First-principles data

- Sn$_2$Si$_2$Ge$_3$C (space group #35): OFR2 calculated band gap 0.00 eV
- HfH2SeS (space group C2/m): r²SCAN+D3(BJ)-ATM calculated band gap 1.00 eV
- MgHg$_5$Se$_2$Te$_4$ (space group #156): M05 calculated band gap 1.04 eV
- TiHfS$_2$Se$_2$ (space group #12): HISS calculated band gap 1.00 eV
- Zn$_2$CdMgO$_4$ (space group #119), (001) biaxial strain, ε = +2%: DFT-LDA calculated band gap 0.58 eV
- Rb3BAs2 (space group C2/c): HSE calculated band gap 2.03 eV
- SnC$_2$N$_2$S$_2$ (space group #2): DD-r²SCANH+SOC calculated band gap 3.80 eV; vs experiment: optical gap 3.37 eV (powder, diffuse reflectance)
- InVO$_4$ (indium orthovanadate) (space group #63), -1.6% uniaxial strain parallel to [100]: HSE calculated band gap 4.75 eV
- Al$_3$NiPt$_2$ (space group #160): mBEEF calculated band gap 0.00 eV
- Ga$_2$ZnSTe$_2$Se (space group #1), (100) biaxial strain, ε = +0.8%: r²SCAN0 calculated band gap 2.60 eV
- KHF2 (space group R-3m): SCAN+rVV10 calculated band gap 7.28 eV
- AlPS$_2$Se$_2$ (space group #5): HSE calculated band gap 2.74 eV
- Au$_3$Pd$_5$Pt$_4$ (space group #8): r²SCAN calculated band gap 0.00 eV
- Zr$_3$Te (space group #223): HSEsol calculated band gap 0.00 eV
- CrTaAs2 (space group P-3m1): HSE calculated band gap 0.00 eV
- MgZnPoTe (space group Cc): DSH calculated band gap 2.28 eV
- titania(B), +1.5% uniaxial strain parallel to [001]: HISS calculated band gap 5.11 eV; vs experiment: TiO2 (TiO2 (B), C2/m): band gap 3.0 eV (n-type)
- Cs$_6$OTe$_2$ (space group #164): DD-RSH-CAM calculated band gap 3.45 eV
- TiCu$_3$LiTe$_4$ (space group #215), (111) biaxial strain, ε = +4.5%: WC calculated band gap 0.98 eV; vs experiment: unstrained TiCu3LiTe4 (P-43m): band gap 1.34 eV (powder, diffuse reflectance)
- AgLi$_3$Cl$_4$ (space group #160), (0001) biaxial strain, ε = +1%: DD-PBE0 calculated band gap 6.07 eV
- β-cadmium diphosphide (space group #96): HSE12+SOC calculated band gap 2.38 eV; vs experiment: band gap 2.06 eV (single crystal, 300 K)
- VZr$_2$Si$_2$ (space group #127), in the Nb$_2$VSi$_2$ lattice: DFT-LDA calculated band gap 0.00 eV
- Mo$_5$Nb (space group #10): HSE12s calculated band gap 0.00 eV
- RbCsSe (space group #216): r²SCAN calculated band gap 2.13 eV
- VSc$_2$PO$_8$ (space group #119): SCAN+rVV10 calculated band gap 3.19 eV; vs experiment: ScV0.5P0.5O4 (alloy, I41/amd): band gap 3.46 eV (295 K, diffuse reflectance)
- Sn$_2$BiNaO$_6$ (space group #146): r²SCAN+D3(BJ)-ATM calculated band gap 2.67 eV
- HfSn$_2$SiO$_8$ (space group #44): GGA-PBEsol calculated band gap 2.02 eV
- Pt$_3$Cr (space group #221), in the CrAu$_3$ lattice: HSE calculated band gap 0.00 eV
- IrScLiP (space group #216): HSEsol calculated band gap 0.63 eV
- O1-nickel(IV) oxide (space group #164), uniaxial ε_[1$\bar{1}$00] = +1.5%, ε$_⊥$ = 0: HSE06+D3(BJ) calculated band gap 2.25 eV
- W$_2$Nb$_5$ (space group #166): HISS calculated band gap 0.00 eV
- Sn$_2$ScLiO$_6$ (space group #146): HSE calculated band gap 4.37 eV